crystal	symmetry	case	functional	remark	result	expt.
BaScSe2	R-3m	-	PBEsol	-	ΔH_f -1.82 eV/atom	-
CdIn2TeSSe2	P1	-	r2SCAN+D3(BJ)	-	ΔH_f -0.68 eV/atom	-
tetragonal In1 La1 Lu2	P4/mmm	-	MACE-MPA-0 (machine-learned potential)	-	incompressibility 46 GPa	-
AlS	P63/mmc	at 6 GPa	r2SCAN+rVV10	-	computed bandgap 1.34 eV	-
trigonal Cd2 Mg1 Sr1 Zn2	P-3m1	-	PBEsol	-	frequency of the lowest Γ-point optical mode (negative values denote imaginary frequencies) 60.63 1/cm; basal-plane ρ_e-ph at 300 K 11.40 uOhm cm; ρ_c (phonon-limited, 300 K) 54.97 uOhm cm; λ_e-ph 0.494; electron mean free path at 300 K 8.549 nm	-
monoclinic Br3 Ca1 I1 K2	Cm	uniaxial [010] strain of +3%	PBEsol	-	computed minimum direct band gap 3.656 eV	-
rock-salt MgSe	Fm-3m	+2.4% [001] uniaxial strain, lateral dimensions fixed	PET-OMat-S (machine-learned potential)	-	strain energy 4.032 meV/atom; σ_uniaxial (tensile > 0) 2.397 GPa	-
monoclinic Br5 Li3 Tl2	C2/m	-	r2SCAN	-	unit-cell parameter a 14.63 angstrom; cell parameter along the b axis 4.218 angstrom; length of lattice vector c 10.16 angstrom; ρ 4.948 g/cm3; average nearest-neighbor distance 2.705 angstrom; angle β between the conventional lattice vectors a and c 117.4 deg	-
rhombohedral Au1 H2 Li1	R-3m	uniaxial [0001] strain of -3%	PBEsol on HSE06 bands + spin-orbit coupling	doubtful	directionally averaged hole mobility at 300 K 536.4 cm²/Vs; μ_p (∥ stress, 300 K) 115.1 cm²/Vs; average μ_h normal to the stress axis at 300 K 747.0 cm²/Vs	-
tetragonal Cu2 Ga1 S4 Sc1	I-42m	-	MACE-MPA-0 (machine-learned potential)	-	incompressibility 70 GPa	-
LaYPt2	Amm2	-	PBEsol	-	electronic density of states near the Fermi level (within about 0.2 eV) 0.655 states/eV per atom; avg. Fermi velocity v_F 4.856 10⁵ m/s; Voigt–Reuss–Hill shear modulus 31.16 GPa; VRH-averaged elastic modulus E 84.91 GPa; Poisson's ratio (Voigt–Reuss–Hill average) 0.362; longitudinal acoustic velocity (polycrystalline average) 3.590 km/s	-
orthorhombic Au1 B4 Ba2 Ir2 Rh1	C222	-	r2SCAN	without LO-TO splitting	top zone-centre optical mode 638 1/cm	-
tetragonal Al2 Ga1 N3	P4/nmm	-2.4% equibiaxial strain in (110)	DD-RSH-CAM	-	computed bandgap 4.41 eV	Al2 Ga1 N3 (alloy, P63mc): band gap = 4.87 eV (film, optical transmittance and reflectance)
tetragonal F4 Fe1 Li1	I-4	-	r2SCAN	-	computed bandgap 3.61 eV	-
hexagonal Cl3 P1	P6_3	external pressure of 1.5 GPa	r2SCAN+D3(BJ)	-	volume per atom 25.7 Å³ per atom	-
trigonal S1 Se1 Zr1	P-3m1	-	r2SCAN+D3(BJ)	without LO-TO splitting	top zone-centre optical mode 330 1/cm	-
rhombohedral Be1 S4 Te1 Zn4	R3m	uniaxial [11-20] strain of -3.6%	HSE06	without LO-TO splitting	top zone-centre optical mode 604 1/cm	-
trigonal Ca3 S2 Te1	P-3m1	-1.5% equibiaxial strain in (0001)	PET-OMat-S (machine-learned potential)	without LO-TO splitting	top zone-centre optical mode 293 1/cm	-
rhombohedral Au1 Cr1 S2	R-3m	-2% equibiaxial strain in (10-10)	WC	-	net magnetization 0.00 μB/atom	-
trigonal C1 Ge1 Si1	P3m1	-3% [0001] uniaxial strain, lateral dimensions fixed	PBEsol	without LO-TO splitting	top zone-centre optical mode 769 1/cm	-
orthorhombic Al1 Mo1 Ti2	Ama2	-	r2SCAN+SOC	-	ΔH_f -0.27 eV/atom	-
orthorhombic C1 Mo1 N1 Ta1	Pmm2	-	r2SCAN-L	-	electronic density of states near the Fermi level (within about 0.2 eV) 0.100 states/eV per atom	-
tetragonal ordered BeSn0.5Ge0.5As2	I-4	-1% equibiaxial strain in (001)	HSE06	without LO-TO splitting	top zone-centre optical mode 564 1/cm	-
CsMgBeBr5	P1	-	HSE06	-	computed minimum direct band gap 5.582 eV	-